Pb2Ge3C [Cm, no. 8], at p = 4 GPa | DFT (PBEsol) | atomic volume: 22.4 Å³ per atom
Zr2S4Br3Cl [P1, no. 1] | HSE06+D3(BJ) | atomic volume: 24.5 Å³ per atom
In4AsPSb2 [I-4, no. 82], uniaxial strain ε = -1% along [001] | DFT (PBEsol) | atomic volume: 30.3 Å³ per atom
ZrPdGeSi [Pmn2_1, no. 31] | SG4 | atomic volume: 16.1 Å³ per atom
MgZn2S3 [I-4m2, no. 119] | MACE-MPA-0 (machine-learned potential) | atomic volume: 21.2 Å³ per atom
VCdI4 [C2/m, no. 12] | r²SCAN+D3(BJ) | atomic volume: 34.3 Å³ per atom
Al4AsS3 [I4/mmm, no. 139] | HSEsol | atomic volume: 16.9 Å³ per atom
MgAg2Cu [I4/mmm, no. 139] | EAM (force field) | atomic volume: 17.0 Å³ per atom
Ti2Ni2InBi [I-42d, no. 122] | HISS | atomic volume: 17.3 Å³ per atom
Sr3PbO4 [Amm2, no. 38] | vdW-DF2 | atomic volume: 18.6 Å³ per atom
Ga3NSb2 [F222] | DFT (PBEsol) | atomic volume: 21.7 Å³ per atom
PtPdSi4 [P4/mmm, no. 123], at p = 5 GPa | MACE-MPA-0 (machine-learned potential) | atomic volume: 15.9 Å³ per atom
NaAg4Cl5 [I4/mmm, no. 139], uniaxial strain ε = +0.75% along [001] | DFT (PBEsol) | atomic volume: 20.5 Å³ per atom
PbMg4S3Se2 [C2/m] | PET-OMAD-S (machine-learned potential) | atomic volume: 20.2 Å³ per atom
ZrAuAl [P6_3/mmc, no. 194], uniaxial strain ε = +3% along [11-20] | DFT (PBEsol) | atomic volume: 18.0 Å³ per atom
YAuSi [P-62m, no. 189] | r2SCAN meta-GGA | atomic volume: 19.6 Å³ per atom; vs measured: YAuSi (P63mc): volume = 20.03 Å³/atom (diffraction)
Ba2Ag6SnPb [Amm2, no. 38] | HSEsol | atomic volume: 25.7 Å³ per atom
SrCaAu2Zn [Imm2, no. 44], uniaxial strain ε = +1% along [001] | DFT (PBEsol) | atomic volume: 23.9 Å³ per atom
TiC [I4/mmm] | r2SCAN meta-GGA | atomic volume: 10.1 Å³ per atom; vs measured: TiC (Fm-3m): volume = 10.13 Å³/atom (diffraction)
boron antimonide [P4_2/mnm, no. 136] | PET-OMat-S (machine-learned potential) | atomic volume: 19.4 Å³ per atom
Hf2SnPtSe8 [P2/m, no. 10], uniaxial strain ε = -1.2% along [100] | rVV10 | atomic volume: 25.3 Å³ per atom
Mg2AgGaTe4 [I-42m, no. 121] | PET-OMAD-S (machine-learned potential) | atomic volume: 31.7 Å³ per atom
Ba2TlSbO6 [I4/m, no. 87] | HSE06 hybrid DFT | atomic volume: 14.8 Å³ per atom
HfTi3Zr4N2 [Fmmm] | MACE-MPA-0 (machine-learned potential) | atomic volume: 17.0 Å³ per atom